First-principles data

According to HSE, rhombohedral BiFeO3 has a lowest Γ-point phonon frequency excluding acoustic modes (imaginary reported as negative) of 76.43 cm^-1.

According to GGA-PBEsol, NaCl-type InAs has an atomic volume of 22.5 Å³ per atom. When InAs (F-43m) is measured, the volume is 27.79 Å³/atom (diffraction).

According to vdW-DF2, CuAu-ordered CuInS2 has a lowest Γ-point phonon frequency excluding acoustic modes (imaginary reported as negative) of 57.96 cm^-1.

At the r2SCAN+rVV10 level, V4Ni intermetallic in C2/m (in the V4Rh lattice) shows a density of states within about 0.2 eV of the Fermi energy of 1.333 states/eV per atom.

According to GGA-PBEsol, Sr2SiO4 in I4/mmm has a static dielectric constant of 16.1.

At the PET-OMat-S (machine-learned potential) level, RhCu4Al5 intermetallic in P4/mmm shows a lowest Γ-point phonon frequency excluding acoustic modes (imaginary reported as negative) of 73.15 cm^-1.

At the GGA-PBEsol level, strontium zinc silicide (Sr2ZnSi3) in Cm (in the Sr2ZnAl3 lattice) shows an avg. NN distance rNN of 2.784 Å and an average first-shell bond length around the Si site of 2.985 Å.

At the r²SCAN level, yttrium scandium indium nitride (YSc2InN) in P4/mmm (uniaxially strained by +0.75% along [110]) shows a mean transverse normal strain of -0.112 %.

At the PET-MAD-S 1.6 (machine-learned potential) level, Ge11C5 in P3m1 shows a formation energy of 1.04 eV/atom.

At the GGA-PBEsol level, KSrZr2O6 in P4/mmm shows a crystal density of 4.715 g/cc, an avg. NN distance rNN of 2.240 Å, a unit cell dimension a of 5.870 Å, a unit-cell parameter c of 4.142 Å and a ⟨dNN⟩ (Zr site, 6-fold coordination) of 2.075 Å.

According to r2SCAN+D3(BJ), HfZrSe3Te in P3m1 (uniaxially strained by -2.25% along [1-100]) has a unit cell dimension a of 3.752 Å, a unit-cell parameter c of 12.79 Å, a crystal density of 6.664 g/cc, an avg. NN distance rNN of 2.695 Å, a min. Se–1NN distance of 2.656 Å and a maximum distance from Se to its first-shell neighbors of 2.682 Å.

According to GGA-PBEsol, mercury phosphide (HgP2) in Pna2_1 has an atomic volume of 22.5 Å³ per atom.

According to GGA-PBEsol, hexagonal diamond Si in P63/mmc (remark: without LO-TO splitting) has a highest Γ-point phonon frequency of 503 cm^-1. When Si (P63/mmc) is measured, the highest zone-centre phonon is 516 cm⁻¹ (4-layer polytype, powder, Raman at room temperature).

At the r²SCAN level, scheelite-type CaMoO4 in I41/a (+0.5% biaxial strain in the (110) plane) shows an atomic volume of 13.0 Å³ per atom. Experimentally, unstrained CaMoO4 (I41/a) has a volume of 12.98 Å³/atom (diffraction).

According to evGW0@r2SCAN, palladium mercury sulfide (PdHgS2) in P3m1 (in the PtHgS2 lattice) has a calculated E_gap of 0.96 eV.

According to rMS-RPBEl, TaWIr6 intermetallic in P-6m2 has a density of states within about 0.2 eV of the Fermi energy of 0.408 states/eV per atom.

According to GGA-PBEsol, rubidium nitride (RbN3) in R-3m has a static dielectric constant of 4.6.

At the GGA-PBEsol level, LaHf2CoIr intermetallic in Cmcm shows a lowest Γ-point phonon frequency excluding acoustic modes (imaginary reported as negative) of 41.95 cm^-1.

At the r²SCAN level, Y4OS3 in Cmmm shows a crystal density of 5.018 g/cc, an avg. NN distance rNN of 2.595 Å, a unit cell dimension a of 7.632 Å, a cell length b of 10.74 Å, a unit-cell parameter c of 3.778 Å and a ⟨dNN⟩ (O site, 6-fold coordination) of 2.518 Å.

At the r2SCAN+rVV10 level, TeO2 in Fdd2 (+3% (001) biaxial strain, out-of-plane dimension fixed) shows an E(ε) − E(0) of 10.93 meV per atom and a ⟨σ∥⟩ (tension positive) of 3.908 GPa.

According to HSE06+D3, ScSBr in C2/m has an atomic volume of 29.2 Å³ per atom.

According to HISS+SOC, Al2In2P3Sb in Pmm2 (remark: doubtful) has a harmonic average of the effective mass of holes over crystal directions of 0.251 m_e.

At the vdW-DF-cx level, indium fluoride (InF) in P4/nmm shows a maximum zone-centre phonon frequency ω_max of the modelled cell of 235.7 cm^-1.

According to r²SCAN, magnesium cadmium zinc selenide (Mg2CdZnSe4) in Cm (-1.6% equibiaxial strain in (001)) has an E(ε) − E(0) of 3.036 meV per atom and a ⟨σ∥⟩ (tension positive) of -1.185 GPa.